Computed values

r²SCAN predicts that Co3 Pd2 V1 [C2/m] (in the VCo₃Ni₂ lattice) (remark: doubtful) has a magnetization M of 0.53 μB/atom. r²SCAN gives B2 FeRh a magnetization M of 2.20 μB/atom. Experimentally, FeRh (Pm-3m) has a saturation moment per atom of 1.85 μB (CsCl-type, polycrystal, 52.0 at.% Rh; high-temperature ferromagnetic phase, extrapolated to 0 K, magnetization). r²SCAN predicts that Li1 S2 Tm1 [R3̄m] has a magnetization M of 0.50 μB/atom. PBEsol predicts that Cr1 Mo1 N3 V1 [P3m1] (in the CrVZrN₃ lattice) (remark: doubtful) has a magnetization M of 0.19 μB/atom. PBEsol gives Au5 Mo3 [Cmmm] a ΔEf of 0.29 eV atom⁻¹. LDA gives In4 S1 Se1 Te2 [R3m] a ΔEf of -0.38 eV atom⁻¹. HSE06 gives Cs1 Lu1 O2 [R3̄m] a computed energy gap of 3.78 eV. SevenNet-0 (machine-learned potential) gives O1 Pt1 Ti3 [Pm3̄m] a lowest optical phonon frequency at Γ (imaginary shown as negative) of -88.22 cm⁻¹. r²SCAN gives L12 Ni3Sn [Pm-3m] (-1% biaxial strain in the (001) plane) an atomic volume of 12.5 A^3/atom. Experiment gives unstrained Ni3Sn (Pm-3m) a volume of 13.03 Å³/atom (diffraction). HSE06 gives Ag2 In2 S5 Zn1 [Cm] a computed minimum direct band gap of 1.285 eV. r²SCAN gives Co4 Rh4 W1 [Cm] (+1% (100) biaxial strain) an average DOS within approximately ±0.2 eV of the Fermi level of 1.009 states/eV per atom, a spin polarization near EF of -44.22 % and a highest spin magnetic moment among all atomic sites of 1.953 μ_B. EAM (force field) gives Cu4 Pd5 [I4/mmm] (+1% (100) biaxial strain) a ΔE vs. the undeformed cell of 1.898 meV/atom and a ⟨σ∥⟩ (tension positive) of 2.232 GPa. PET-OMat-S (machine-learned potential) predicts that Co2 Fe1 Ga2 Ir2 Mn1 [P4̄m2] (remark: without LO-TO splitting) has a highest-frequency Γ mode without LO–TO splitting of 266 cm⁻¹. PBEsol gives Hg4Sn4PNAs6 [P1] a ΔEf of 0.10 eV atom⁻¹. r²SCAN predicts that Au3Cu [Pmmn] (-1.6% biaxial strain in the (001) plane) has a first-shell Cu bond distance (max.) of 2.871 Å and a relative change in the (001) interplanar spacing of 2.216 %. r2SCAN+D4 predicts that C₁₀H₁₀F₆IN₂P [C2/m] has an atomic volume of 11.8 A^3/atom. Measurements on C10H10F6IN2P (C2/m) find a volume of 12.43 Å³/atom (170 K, diffraction). LDA predicts that AlB3N2As2 [Pmm2] (remark: doubtful: it relaxed to a cell whose proportions differ from the given one's by over 8%) has an atomic volume of 13.4 A^3/atom. PBEsol+SOC gives FeCo3Al2 [P4/mmm] (+0.5% uniaxial strain along [001]) an average DOS within approximately ±0.2 eV of the Fermi level of 0.413 states/eV per atom, a highest spin magnetic moment among all atomic sites of 2.762 μ_B and a max. abs. orbital moment on a single atom of 0.050 μ_B. r²SCAN gives Rb1 Rh1 S2 [R3̄m] a VRH shear modulus G of 39.37 GPa, an isotropic Young's modulus in the Voigt–Reuss–Hill (VRH) scheme of 99.77 GPa, a c11 of 149.9 GPa, a c12 of 44.39 GPa and a c13 of 42.02 GPa. r²SCAN predicts that InGaP2 [Pmm2] has an average DOS within approximately ±0.2 eV of the Fermi level of 0.352 states/eV per atom and an average band velocity magnitude at EF of 10.40 10⁵ m/s. r²SCAN predicts that C2 Mn1 Y1 [Cmcm] (up-down-up-down spin configuration) has a computed energy gap of 0.00 eV. MACE-MPA-0 (machine-learned potential) gives Mo1 O8 V2 [C2] a bulk modulus K of 56 GPa. PET-OMAD-S+D3(BJ) (machine-learned potential) predicts that AgCd2GaS4 [Pmn21] (-3.6% uniaxial strain along [001]) has an atomic volume of 21.9 A^3/atom. In experiments on unstrained AgCd2GaS4 (Pmn21), the volume is 23.30 Å³/atom (293 K, diffraction). TPSS predicts that ordered Si₀.₃₇₅Ge₀.₆₂₅O₂ [P1] (under 6 GPa pressure) has a direction-averaged hole mass mh (harmonic mean) of 3.733 m0.